Computed values

According to r2SCAN+rVV10, V6MnCo in Cmmm (pressure: 10 GPa) has a volume of 12 Å³ per atom.
At the rVV10 level, monoclinic ferrocene (C10H10Fe) shows a volume of 9 Å³ per atom.
At the DFT-PBEsol level, Mo4Cr3WMn4Al4 in P-43m shows a volume of 13 Å³ per atom.
At the DFT-PBEsol level, MgSn2Sb2 in R-3m shows a volume of 28 Å³ per atom.
At the DFT-PBEsol level, Ni5Ge in Cmme (in the ferromagnetic phase) shows a volume of 11 Å³ per atom.
According to DFT-PBEsol, RhLiZnGa in Pm has a volume of 14 Å³ per atom.
According to DFT-r2SCAN, body-centered cubic elemental tantalum has a volume of 18 Å³ per atom. In experiments on Ta (Im-3m), the volume is 18.06 Å³/atom (diffraction).
At the DFT-PBEsol level, NpNi2Si2 in I4/mmm (remark: not the ground state) shows a volume of 14 Å³ per atom.
According to DFT-PBEsol, Ag3Sn4 in P-3m1 has a volume of 23 Å³ per atom.
At the DFT-PBEsol level, AgCu2AsSe3S in Cm shows a volume of 21 Å³ per atom.
According to PET-OMAD-S+D3(BJ) (machine-learned potential), C20H8N2S4 in P2_1 (pressure: 1.5 GPa) has a volume of 10 Å³ per atom. Experiment gives C20H8N2S4 (P21) at ambient pressure a volume of 12.16 Å³/atom (298 K, diffraction).
At the DFT-PBEsol level, Lu4Sb3Se in Pmm2 shows a volume of 26 Å³ per atom.
At the EAM (force field) level, Fe2Au6Ag in C2/m shows a volume of 16 Å³ per atom.
According to DFT-PBEsol, Cs3NbO4 in Imm2 (-0.75% biaxial strain in the (001) plane) has a volume of 25 Å³ per atom.
According to PET-OMAD-S+D3(BJ) (machine-learned potential), As2Se3 (diarsenic triselenide) in C2/m (uniaxial strain ∥ [010]: -1%) has a volume of 21 Å³ per atom. Measurements on unstrained As2Se3 (C2/m) find a volume of 23.13 Å³/atom (diffraction).
According to HSE03, HfTa3SiC2 in Cmcm has a volume of 14 Å³ per atom.